Computed values

[MS1] PdPt2Sb2 [R-3m]: density of states within about 0.2 eV of the Fermi energy = 0.349 states/eV per atom
[HSE06 hybrid DFT] GeO2 [Ama2, No. 40]: calculated bandgap = 5.7 eV; vs experiment: GeO2 (rutile, P42/mnm): band gap = 4.68 eV (10 K, optical absorption)